Simulation summary

K3P(10-11) (P6_3/mmc, No. 194), 8.9 Å film by PBE+D3 (remark: doubtful: the gap is so narrow that the bands may be crossed or inverted) → calculated electronic band gap 0.02 eV
Al2As5In3(100) (Imm2, No. 44), 6.3 Å film by HSE06@PBE → calculated electronic band gap 0.97 eV
Cd2SnO4 (Pbam) by LDA → calculated electronic band gap 0.43 eV
InN3Sc2(10-10) (P-3m1, No. 164), 11.1 Å film by GGA-PBEsol → calculated electronic band gap 0.33 eV
MoNbSe4 (Pmma, No. 51) by PBE+D3(BJ) → calculated electronic band gap 0.00 eV
AgAu2In4Sn3 (Amm2, No. 38) by GGA-PBE → calculated electronic band gap 0.00 eV
GaInN2 (P-4m2, No. 115) by HSE → calculated electronic band gap 1.27 eV [expt.: In0.5Ga0.5N (alloy, wurtzite, P63mc): band gap = 1.75 eV (film, 295 K, optical absorption)]
zinc-blende GaP (F-43m), (110) surface, 7.7 Å film by PBE+D4 → calculated electronic band gap 1.22 eV [expt.: GaP (F-43m): band gap = 2.25 eV (p-type)]
GeLi2S3 (Cc, No. 9) by AM05 → calculated electronic band gap 2.39 eV
CrB-type CaSi (Cmcm), (001) surface, 13.5 Å film by rVV10 → calculated electronic band gap 0.00 eV
MgO (F-43m), (110) surface, 6.5 Å film by MS2 → calculated electronic band gap 3.11 eV [expt.: bulk MgO (Fm-3m): band gap = 7.6 eV]
BiNbS2Se2 (Pm, No. 6), freestanding sheet, 1 layer by PBE+D3(BJ) → calculated electronic band gap 0.26 eV